Computed values

Calculations on the (331) surface of PdBi2 [Fm-3m] with r2SCAN+rVV10 yield a WF of 4.2 eV.
With r2SCAN+rVV10, we obtain for a (10-14)-oriented surface of CaZrO₃ (calcium zirconium oxide) [R-3] a surface energy σ of 1.2 J/m^2.
With r2SCAN meta-GGA, we obtain for K₄N₂O₇ [Cm] a magnetic moment of 0.0 μB/atom.
Calculations on InCsSiO₄ [Imm2] with HSE06 hybrid DFT yield a calculated min. direct gap of 4.52 eV.
With GGA-PBE, we obtain for Fe₂CoNi intermetallic [P4/mmm] a volume per atom of 12 Å³/atom.
With our DFT code (PBE), we obtain for Ir on BO2-ended BaZrO3 at −1% strain, with Ge in its skin a dead-layer equivalent oxide thickness of 0.465 Å of SiO₂ and a work per unit area to separate the interface into two free surfaces of 2.43 J/m^2.
With r2SCAN+rVV10, we obtain for cubic antiperovskite Ca₃AsN a magnetic moment of 0.0 μB/atom.
With VASP (PBEsol with hybrid band edges), we obtain for 4H-SiC, doped with 10^17.9 cm⁻³ Al, grown at 1400 °C with anion share 1 a base-10 logarithm of the hole concentration per cm³ of 15.82, a decimal logarithm of the compensation charge density in cm⁻³ of 12.87 and a supersaturation expressed as a chemical potential difference of -0.693 eV.
Calculations on TaOCl₂ [P2/m] with r2SCAN+rVV10 yield a magnetic moment of 0.0 μB/atom.
With r2SCAN meta-GGA, we obtain for HoOCl [P4/nmm] a volume per atom of 17 Å³/atom. Experiment gives it a volume of 16.68 Å³/atom (diffraction).
Calculations on Lu4C2PI [P-6m2] with a learned potential, on slabs that it relaxed and DFT didn't yield a ⟨γ⟩_Wulff (MLIP-relaxed slabs, not DFT-relaxed) of 0.91 J/m^2, a Wulff area fraction of the main facet family from slabs relaxed with a machine-learning potential but not with DFT of 59 %, a flatness of the equilibrium crystal shape from slabs relaxed with a machine-learning potential rather than DFT of 2.92, a Wulff shape elongation (MLIP-relaxed slabs, no DFT relaxation) of 1 and a sphericity of the equilibrium crystal shape from slabs relaxed with a machine-learning potential rather than DFT of 0.76.
With r2SCAN+rVV10, we obtain for AgSe₃I [Pmna] a formation enthalpy of -0.1 eV/atom.
With r2SCAN meta-GGA, we obtain for La₂MoO₆ (lanthanum molybdenum oxide) [I-42m] a volume per atom of 17 Å³/atom. When it is measured, the volume is 14.85 Å³/atom (diffraction).
Calculations on ScPd₂Ga intermetallic [Fm-3m] with GGA-PBE yield a volume per atom of 16 Å³/atom. As measured, it has a volume of 15.97 Å³/atom (diffraction).
With our DFT code (r2SCAN), we obtain for ZnTe with 1% CdTe, doped with 10^17.4 cm⁻³ As, grown at 950 °C with anion share 0.5 (remark: an upper limit) a decimal logarithm of the compensation charge density in cm⁻³ of 12.
Calculations on K₂SiTeO₆ [R3] with HSE06 hybrid DFT yield a calculated min. direct gap of 5.26 eV.